{"compound": "Hg1 Pb1 S1 Se1", "space_group": "P2/m", "method": "rSCAN", "remark": "doubtful: it includes the strain energy of another functional's geometry", "enthalpy of formation [eV/atom]": -0.37}
{"compound": "Hf2 In1 Os1", "space_group": "P4/mmm", "method": "PET-OMat-S (machine-learned potential)", "elastic modulus C44 [GPa]": 38.40, "Poisson's ratio (Voigt–Reuss–Hill average)": 0.349, "longitudinal wave speed cL in a polycrystal [km/s]": 3.622, "isotropic aggregate VS [km/s]": 1.745, "elastic-constant Debye temperature TD [K]": 215.6}
{"compound": "Na2 Si1 Te4 Zn1", "space_group": "I-4", "system": "under 2 GPa", "method": "r²SCAN", "hole conductivity effective mass (directional harmonic mean) [m_e]": 0.424, "elastic modulus C11 [GPa]": 61.13, "elastic modulus C12 [GPa]": 30.63, "elastic modulus C13 [GPa]": 27.52, "elastic modulus C33 [GPa]": 26.04}
{"compound": "Mg1 Se1 Sn1 Te1", "space_group": "P6_3mc", "system": "in the CdSnSeTe lattice", "method": "LC-ωPBE", "theoretical direct band gap [eV]": 5.699}
{"compound": "Be1 Ge2 Hg1 P4", "space_group": "I-4", "method": "GLLB-SC", "hole conductivity effective mass (directional harmonic mean) [m_e]": 0.224}
{"compound": "Ir2 Ni1", "space_group": "P-3m1", "system": "under biaxial strain of -0.75% in the (11-20) plane", "method": "HSE", "mean density of states in a window of roughly ±0.2 eV centred on EF [states/eV per atom]": 0.705, "mean carrier speed at the Fermi energy [10⁵ m/s]": 6.367, "strain energy Es [meV atom⁻¹]": 3.196, "average in-plane normal stress (+ tensile, − compressive) [GPa]": -5.385}
{"compound": "Ca6 In2 O1", "space_group": "Fm-3m", "method": "r²SCAN", "mean density of states in a window of roughly ±0.2 eV centred on EF [states/eV per atom]": 1.006}
{"compound": "NiO", "space_group": "I4/m", "system": "on the lattice of SnO", "experiment": "NiO (Fm-3m): ordered moment = 1.94 μB (for Ni, at 2 K, by neutron diffraction, on a powder)", "method": "vdW-DF2", "mean density of states in a window of roughly ±0.2 eV centred on EF [states/eV per atom]": 1.227, "near-EF spin polarization [%]": -26.41, "largest on-site spin moment [Bohr magnetons]": 1.084}
{"compound": "K2PbF2I4", "space_group": "I4/mmm", "method": "r²SCAN", "CBM effective mass [m_e]": 0.35}
{"compound": "Hf3 N2", "space_group": "R-3c", "method": "GGA-PBEsol", "mean density of states in a window of roughly ±0.2 eV centred on EF [states/eV per atom]": 0.379}
{"compound": "K2AgLaCl6", "space_group": "Fm-3m", "method": "HSE06@PBE", "theoretical band gap [eV]": 4.61}
{"compound": "Fe3Pt2PdNi6", "space_group": "Pmm2", "system": "at 7.5 GPa", "method": "HSE", "magnetic moment per atom [μ_B/atom]": 1.37}
{"compound": "Se2 Te4 Zr3", "space_group": "P-3m1", "method": "rVV10", "volume [Å³ per atom]": 29.5}
{"compound": "As1 Lu1 O6 Sr2", "space_group": "C2/m", "method": "r²SCAN", "theoretical band gap [eV]": 4.39}
{"compound": "Al2 Sr2 Te5", "space_group": "P-3m1", "system": "in the Ca2Al2Te5 lattice", "method": "HSE06+D3(BJ)", "theoretical band gap [eV]": 1.06}
{"compound": "Cs2CuAuCl6", "space_group": "I4/mmm", "method": "GAM", "frequency of the lowest Γ-point optical mode (negative values denote imaginary frequencies) [cm^-1]": 39.52}